{"formula": "trigonal Co9CuSn2", "sg": "P-3m1, trigonal", "xc": "MACE-MPA-0 (machine-learned potential)", "ΔHf [eV per atom]": 0.15}
{"formula": "hexagonal InGaO3", "sg": "P63/mmc", "xc": "DD-r2SCANH", "calculated E_gap [eV]": 4.14, "experimental value": "InGaO3 (β-Ga2O3 type, C2/m): band gap 3.3 eV (approximate)"}
{"formula": "ThSi2-type uranium disilicide", "xc": "LAK", "calculated E_gap [eV]": 0.00}
{"formula": "monoclinic Pb3HgSSe3", "sg": "Cm, monoclinic", "xc": "HISS", "CBM effective mass [m_0]": 0.21}
{"formula": "InAl2As3", "sg": "Cm", "case": "Cm order", "xc": "HLE16", "hole effective mass (harmonic mean over directions) [m_0]": 0.228, "median ħω of optical transitions [eV]": 4.583}
{"formula": "rhombohedral Ga2AlB2P5", "sg": "R3m, rhombohedral", "xc": "GGA-PBEsol", "ΔHf [eV per atom]": -0.21}
{"formula": "triclinic arsenious sulfide", "sg": "P-1, triclinic", "case": "(001) biaxial strain, ε = +2%", "xc": "rev-vdW-DF2", "volume per atom [Å³/atom]": 25.0, "experimental value": "unstrained As2S3 (P-1): volume 24.42 Å³/atom (diffraction)"}
{"formula": "Zr2CoNiSi2", "sg": "C2/m", "xc": "GGA-PBEsol", "frequency of the lowest Γ-point optical mode (negative values denote imaginary frequencies) [cm^-1]": 161.1}